Computed values

| compound | case | method | volume [Å³/atom] | experiment |
|---|---|---|---|---|
| alpha-beryllia | uniaxially strained by +2% along [11-20] | MACE-MPA-0 (machine-learned potential) | 7.2 | unstrained BeO (P63mc): volume = 6.90 Å³/atom (diffraction) |